Simulation summary

compound	space group	system	theory	remark	result	measured
CaFe4Sb12	Im-3	-	SevenNet-0 (machine-learned potential)	-	mean atomic volume 22.9 Å3/atom	-
HfTi3Nb2N6	P4/mmm	-	PBEsol	-	formation energy from the elements -1.65 eV/atom	-
InAgO	P4/mmm	-	LDA	-	ρ_calc 8.084 g/cm^3; mean NN distance 2.252 Å; cell length a 3.341 Å; lattice constant c 4.393 Å; mean distance between the silver site and the 4 closest atoms 2.362 Å	-
B8P3As2Sb3	P3m1	-	PBE	-	formation energy from the elements 0.12 eV/atom	-
GeSSe	-	2D form	LDA	-	formation energy from the elements -0.20 eV/atom	-
Ba2SrTi3O9	Cmmm	-1.2% uniaxial strain along [100]	rigid-ion Morse (force field)	-	mean atomic volume 12.5 Å3/atom	-
ordered ZnTe0.5Se0.5	P-6m2	at 3 GPa	r2SCAN	doubtful: so small a gap may close between the k-points	computed band gap Eg 0.04 eV	ZnTe0.5Se0.5 (alloy, F-43m) at ambient pressure: band gap 2.3 eV
ordered W0.25Mo0.75S2	P-6m2	-	PBE+D3(BJ)	-	mh* (harmonic average over directions) 0.721 m_0	-
SnSSe	-	2D form, -1.2% uniaxial strain along a shortest lattice vector	r2SCAN	doubtful	CBM depth below vacuum 5.37 eV	-
Ca2SrP2O8	R-3m	+1.2% uniaxial strain along [0001]	PET-OMAD-S (machine-learned potential)	-	mean atomic volume 11.8 Å3/atom	-
Zn2SiO4	I-42d	-1.5% biaxial strain in the (001) plane	r2SCAN	-	mean atomic volume 11.3 Å3/atom	unstrained Zn2SiO4 (R-3): volume 12.52 Å³/atom (diffraction)
ordered SnSSe0.5Te0.5	P3m1	-0.75% biaxial strain in the (0001) plane	PBE+D3(BJ)	-	computed band gap Eg 0.00 eV	-